Simulation summary

Within r²SCAN, BePdPt in P4/mmm (element: Pd) is found to have an average Pd 3d5/2 screening shift of 0.49 eV.
Within r²SCAN, AsCsO4Sr in Cmcm is found to have an average volume per atom of 18.1 Å³ per atom.
Within r²SCAN, FeOsSi2 in Fm-3m is found to have an average volume per atom of 11.6 Å³ per atom.
Within r²SCAN, bismuth oxyfluoride in Pnma is found to have a crystallographic density Dx of 9.27 g/cm3, an E_hull (compound itself excluded from the hull) of 15 meV/atom and a cohesive energy of 3.93 eV atom⁻¹. Experimentally, BiOF (zavaritskite, P4/nmm) has a density of 9.21 g/cm³ (calculated from X-ray cell).
Within r²SCAN, C2ScV in P-6m2 is found to have an E_f of -0.63 eV atom⁻¹.
Within GGA-PBEsol, Li2O6TiW in R3 is found to have a high-frequency relative permittivity of 5.78, a frequency of the lowest Γ-point optical mode of 152 cm-1, an ω_max(Γ) with LO–TO splitting of 906 cm-1 and a mean polar phonon frequency of 191 cm-1.
antifluorite beryllium carbide was studied in HSE, where its E_f equals -0.30 eV atom⁻¹. Measurements on it find a formation enthalpy of -117 kJ/mol (298 K, solution calorimetry in hydrochloric acid).
beta-aluminum titanate in Cmcm was studied in r²SCAN+rVV10, where its average volume per atom equals 10.1 Å³ per atom.
barium cyanamide in I4/mcm (carriers: electrons) was studied in PBEsol, with HSE06's band energies, where its μe (best axis, full e–ph matrix elements) equals 37 cm²/Vs, its basal-plane electron mobility (tetragonal, trigonal or hexagonal crystal) equals 18 cm²/Vs, its mobility of electrons along the unique axis c of a uniaxial crystal equals 37 cm²/Vs, its n-type weighted mobility μn(md*/m0)^(3/2) equals 18 cm²/Vs, its electron momentum relaxation time equals 9 fs and its acoustic-mode share of the resistance to electron transport, to the nearest 5 percent equals 5 %.
Al2CaSi2 in P-3m1 was studied in anisotropic Eliashberg theory in PBEsol, where its anisotropic Eliashberg Tc equals 0.0 K.
Within r²SCAN, BePO2N in Cc is found to have a net magnetization of 0.00 μB/atom.
AuCa in Pnma was studied in r²SCAN, where its E_f equals -0.85 eV atom⁻¹.